Computed values

We ran MEAM (force field) on dhcp Al [P63/mmc, No. 194] ((0001) plane strained biaxially by +3%, remaining dimensions unchanged) and found that its E_strained − E_unstrained is 15.53 meV atom⁻¹ and its direction-averaged in-plane stress σip (positive for tension) is 4.602 GPa. We ran DFT (PBE) on galena (PbS) [Fm-3m, No. 225] (initial structure: rock salt) and found that its VRH shear modulus G is 29.19 GPa, its Hill-averaged Young's modulus is 73.60 GPa, its stiffness matrix element C11 is 125.8 GPa, its stiffness matrix element C12 is 14.00 GPa, its stiffness matrix element C44 is 18.31 GPa and its Poisson's ratio νH in the Hill approximation is 0.261. Experiment gives it a shear modulus of 31.9 GPa (galena, 298 K, Voigt-Reuss-Hill average), a Young's modulus of 84 GPa (cubic, polycrystal, 293 K, isotropic average from single-crystal data), a C11 of 126.1 GPa (rock salt, 300 K), a C12 of 29.8 GPa (300 K), a C44 of 25 GPa (galena, single crystal, 298 K) and a Poisson's ratio of 0.276 (isotropic average of measured elastic constants). When Al2InSc3N6 [C2, No. 5] is calculated with r2SCAN meta-GGA, the shortest center-to-vertex distance in the Al coordination polyhedron is 2.074 angstrom and the longest Al bond length in the first coordination shell is 2.145 angstrom. When Co2NiCu2Al5 [P4mm] (-0.75% biaxial strain in the (001) plane) is calculated with SevenNet-l3i5 (machine-learned potential), the E_strained − E_unstrained is 0.433 meV atom⁻¹ and the direction-averaged in-plane stress σip (positive for tension) is -0.748 GPa. We ran DFT (PBE) on RuB2 [Fddd, No. 70] and found that its volume per atom is 9 Å^3/atom. Measurements on RuB2 (Pmmn) find a volume of 8.97 Å³/atom (diffraction). We ran DFT (PBE) on SnSiO4 [C2] (-3% biaxial strain in the (100) plane) and found that its lattice parameter a is 5.368 angstrom, its b lattice parameter is 9.146 angstrom, its c is 8.733 angstrom, its mass per unit volume is 3.266 g/cm³, its avg. NN distance rNN is 1.705 angstrom and its shortest center-to-vertex distance in the Si coordination polyhedron is 1.619 angstrom. When Al2Ga2Ca [C2/m, No. 12] (constrained to the SrGa2Al2 lattice) is calculated with rVV10 (remark: doubtful), the density of electronic states g(E) within roughly 0.2 eV on either side of the Fermi level is 0.257 states/eV per atom. We ran HSE06@PBE on a 2D form of GaSe (-3% in-plane uniaxial strain perpendicular to the shortest lattice vector) and found that its calculated minimum direct band gap is 2.929 eV. When BeCuN [P21/c, No. 14] is calculated with DFT (PBEsol), the average electron effective mass is 0.47 m0. We ran DFT (PBE) on Mg2LaGe2 [P-3m1, No. 164] and found that its volume per atom is 26 Å^3/atom. We ran HSE06@PBE on rhombohedral BiAlO3 [R3c] (-2.25% biaxial strain in the (0001) plane, other dimensions held) and found that its calculated band gap Eg is 4.0 eV. When AlGaIr4Be2 [R-3m, No. 166] (-0.8% (0001) biaxial strain) is calculated with r2SCAN meta-GGA, the volume per atom is 12 Å^3/atom. When In4Se3S [P3m1, No. 156] (shear strain of +6.75% between the [11-20] and [0001] directions) is calculated with rev-vdW-DF2, the E_strained − E_unstrained is 2.753 meV atom⁻¹ and the shearing stress is 0.364 GPa. We ran PBE+D3(BJ) on alpha-SnO (-0.75% (001) biaxial strain) and found that its volume per atom is 17 Å^3/atom. In the lab, unstrained SnO (P4/nmm) shows a volume of 17.48 Å³/atom (diffraction). When Ni6PtFe [P4/mmm, No. 123] (uniaxial strain ε = +1.5% along [001]) is calculated with EAM (force field), the volume per atom is 11 Å^3/atom. When open-framework Si (Si24) (-1.5% (100) biaxial strain) is calculated with GFN1-xTB (tight binding), the volume per atom is 23 Å^3/atom. As measured, unstrained Si (Fd-3m) has a volume of 20.02 Å³/atom (298 K, diffraction). We ran DFT (PBE) on ZrTiGe2S8 [Immm] and found that its density of electronic states g(E) within roughly 0.4 eV on either side of the Fermi level is 0.211 states/eV per atom. We ran MACE-MPA-0 (machine-learned potential) on Hf4CrN5 [I4/m] and found that its stiffness matrix element C44 is 95.71 GPa, its Poisson's ratio νH in the Hill approximation is 0.302, its polycrystalline P-wave velocity is 5.499 km/s, its polycrystalline shear wave velocity is 2.931 km/s and its elastic Debye temperature θD is 435.8 K. When a 2D form of In4Te2SeS is calculated with DFT (PBE), the lattice parameter a is 4.183 angstrom, the b lattice parameter is 7.236 angstrom, the avg. NN distance rNN is 2.726 angstrom, the separation of the outermost nuclei along the surface normal is 5.513 angstrom, the shortest center-to-vertex distance in the Se coordination polyhedron is 2.713 angstrom and the longest Se bond length in the first coordination shell is 2.724 angstrom. When cubic SrTiO3 [Pm-3m] (at 5 GPa) is calculated with rev-vdW-DF2, the volume per atom is 12 Å^3/atom. Experiment gives SrTiO3 (Pm-3m) at ambient pressure a volume of 11.91 Å³/atom (diffraction). We ran HSE06 hybrid DFT on InVNAs [P3m1] and found that its magnetic moment is 0.3 μB/atom. We ran DFT (PBEsol) on BaSb2O6 [P-31m, No. 162] and found that its mass per unit volume is 5.587 g/cm³, its avg. NN distance rNN is 2.085 angstrom, its lattice parameter a is 5.335 angstrom, its c is 5.750 angstrom and its average Ba-site bond length (6 nearest neighbors) is 2.689 angstrom. Experiment gives BaSb2O6 (P-31m) a = 5.304, c = 5.76 Å (lower of two quoted experimental values). We ran MACE-MPA-0 (machine-learned potential) on MnNbSi2 [P21] and found that its incompressibility is 148 GPa. When rutile SnO2 [P42/mnm, No. 136] is calculated with r2SCAN meta-GGA, the lowest optical phonon frequency at Γ (imaginary shown as negative) is 118.4 cm-1. When Mo2GaLiO8 [P-1, No. 2] (-3.6% (010) biaxial strain) is calculated with DFT (PBEsol), the E_strained − E_unstrained is 9.328 meV atom⁻¹ and the direction-averaged in-plane stress σip (positive for tension) is -3.273 GPa. We ran DFT (PBE) on TiPd2Hg [Fm-3m] and found that its density of electronic states g(E) within roughly 0.2 eV on either side of the Fermi level is 0.857 states/eV per atom and its average electron speed at the Fermi level is 3.538 10⁵ m/s. When a 2D form of HgPbSe2 (in-plane εxx = εyy = -0.75%) is calculated with r2SCAN meta-GGA, the lowest optical phonon frequency at Γ (imaginary shown as negative) is 11.29 cm-1. We ran MACE-MPA-0 (machine-learned potential) on In2Sc2YN5 [R-3m, No. 166] (-0.5% (11-20) biaxial strain) and found that its volume per atom is 13 Å^3/atom. We ran DFT-LDA on AlLuLa2O6 [C2/m, No. 12] (under uniaxial strain of +1.6% in the [001] direction, other dimensions fixed) and found that its hole effective mass (harmonic mean over directions) is 1.310 m0, its E_strained − E_unstrained is 3.205 meV atom⁻¹ and its σ (uniaxial, tension positive) is 5.585 GPa. When InSbO2Te2 [Cmmm, No. 65] is calculated with DFT (PBE), the density of electronic states g(E) within roughly 0.2 eV on either side of the Fermi level is 0.304 states/eV per atom. We ran MACE-MPA-0 (machine-learned potential) on Ti2CuAl [Pmmm] and found that its incompressibility is 116 GPa. We ran HSE03 on Nb2SeS [P-6m2, No. 187] and found that its calculated band gap Eg is 0.0 eV.